{"formula": "MnMoN", "sg": "No. 13", "xc": "DFT-r2SCAN", "remark": "doubtful: it includes the strain energy of another functional's geometry", "ΔH_f [eV/atom]": -0.33}
{"formula": "LaScBiAlO6", "sg": "R3", "case": "-3.6% uniaxial strain along [1-100], other dimensions held", "xc": "DFT-PBE", "E(ε) − E(0) [meV atom⁻¹]": 15.04, "σ_uniaxial (tensile > 0) [GPa]": -9.874}
{"formula": "AlGaIn2S6", "sg": "No. 146", "xc": "SevenNet-l3i5 (machine-learned potential)", "ΔH_f [eV/atom]": -0.63}
{"formula": "AgSbSeTe", "sg": "No. 156", "xc": "SevenNet-l3i5 (machine-learned potential)", "ΔH_f [eV/atom]": -0.11}
{"formula": "ZnO", "sg": "No. 166", "case": "on the lattice of NiO", "xc": "DFT-PBE", "remark": "doubtful", "second-order elastic constant C12 [GPa]": 199.3}
{"formula": "wurtz-stannite GaCd2AgS4", "xc": "SCAN", "remark": "doubtful: the cell isn't fully relaxed", "volume [Å3/atom]": 23.3, "experimental value": "volume = 23.30 Å³/atom (293 K, diffraction)"}
{"formula": "NiCu2Al6", "sg": "P-3m1", "xc": "DFT-r2SCAN", "remark": "doubtful: it includes the strain energy of another functional's geometry", "ΔH_f [eV/atom]": -0.30}
{"formula": "ZrSi2N4", "sg": "No. 122", "xc": "RPBE", "volume [Å3/atom]": 10.9}